DFT results

When rhombohedral graphite (carbon) (pressurized to 2 GPa) is calculated with rev-vdW-DF2, the atomic volume is 8.3 Å3/atom. Experimentally, C (R-3m) at ambient pressure has a volume of 8.74 Å³/atom (diffraction).
We ran G0W0+BSE on BaCN$_{2}$ (barium carbodiimide) [R-3m] (biaxially strained by -0.5% in the (0001) plane) and found that its binding energy of the lowest zero-momentum exciton is 1.174 eV, its lowest bright exciton energy is 4.636 eV and its n$_{BSE}$(589 nm) is 1.881.
When ZrTe2 [R-3m] is calculated with BEEF-vdW, the DOS within ~0.2 eV of E$_{F}$ is 0.298 states/eV per atom and the Fermi-surface average of v$_{F}$ is 4.300 10⁵ m/s.
When Ca$_{2}$ScNbO$_{6}$ [Fm-3m] is calculated with HSE06, the theoretical bandgap energy is 4.34 eV.
When AgTi5 [P-6m2] is calculated with PBEsol, the lowest zone-centre optic mode frequency (negative when imaginary) is 52.47 cm⁻¹.
We ran LDA on rhombohedral lead zirconium oxide [R3c] and found that its theoretical bandgap energy is 2.97 eV.
We ran PBEsol on Ti5TaAu2 [P-4m2] and found that its DOS within ~0.2 eV of E$_{F}$ is 0.779 states/eV per atom, its Voigt–Reuss–Hill shear modulus is 89.53 GPa, its Young's modulus E in the Hill approximation is 227.5 GPa, its elastic modulus C$_{11}$ is 313.3 GPa, its elastic modulus C$_{12}$ is 88.97 GPa and its elastic modulus C$_{13}$ is 90.37 GPa.
When SnS$_{3}$ [P4/mmm] is calculated with r2SCAN, the theoretical density is 4.338 g cm⁻³, the mean nearest-neighbor separation is 2.729 angstrom, the cell parameter a is 3.882 angstrom, the c lattice constant is 5.458 angstrom and the average S-site bond length (6 nearest neighbors) is 2.740 angstrom.